Within PBEsol, L12 PdCu3 (Pm-3m) is found to have a density of states N(E) averaged over approximately E_F ± 0.2 eV of 0.382 states/eV per atom, a shear modulus (VRH average) of 56.46 GPa, a Young's modulus (Voigt–Reuss–Hill average) of 153.3 GPa, a second-order elastic constant C11 of 223.1 GPa, a second-order elastic constant C12 of 157.4 GPa and a second-order elastic constant C44 of 81.18 GPa.
Within PBEsol, RhO2 (P42/mnm) is found to have an a-axis lattice constant of 4.465 angstrom, a c lattice constant of 3.079 angstrom, a theoretical density of 7.299 g/cc and an average nearest-neighbor distance of 1.938 angstrom. Experimentally, it has a = 4.486, c = 3.088 Å (rutile) and a density of 7.2 g/cm³.
Heusler Cu2InTi (Fm-3m, No. 225) was studied in PBEsol, where its cell volume per atom equals 14.7 Å³/atom. When it is measured, the volume is 15.05 Å³/atom (diffraction).
TaMo (P4/nmm) (2 + 2 superlattice) was studied in r2SCAN, where its density of states N(E) averaged over approximately E_F ± 0.4 eV equals 0.617 states/eV per atom, its isotropically averaged Drude plasma energy equals 7.452 eV, its in-plane Drude plasma frequency equals 7.646 eV, its Drude plasma frequency for light polarized along c equals 7.051 eV, its direction-averaged ρλ equals 7.218 10⁻¹⁶ Ω m² and its basal-plane ρλ equals 6.839 10⁻¹⁶ Ω m².
trigonal AlBaGeH (P3m1, No. 156) (at 8 GPa) was studied in PBEsol, where its cell volume per atom equals 18.2 Å³/atom. In the lab, AlBaGeH (P3m1) at ambient pressure shows a volume of 21.32 Å³/atom (300 K, diffraction).
HfZr2CN2 (P3m1) was studied in PET-MAD-S 1.6 (machine-learned potential), where its second-order elastic constant C44 equals 170.8 GPa, its Hill-averaged Poisson ratio equals 0.215, its longitudinal acoustic velocity (polycrystalline average) equals 6.700 km/s, its transverse elastic wave velocity in the polycrystal equals 4.037 km/s and its Debye characteristic temperature from elastic data equals 575.8 K.
Within PET-OMat-S (machine-learned potential), TaW2 (P-3m1) is found to have a cell volume per atom of 16.7 Å³/atom.
Within PBEsol, CuAu-ordered GaAlAs2 (P-4m2) (-2.4% uniaxial strain along [001]) is found to have a cell volume per atom of 22.6 Å³/atom.